Simulation summary

- K4Au6S5 (potassium gold sulfide) (space group P-62c, hexagonal): r²SCAN+rVV10 volume 26 Å^3/atom [lab value: volume = 26.39 Å³/atom (diffraction)]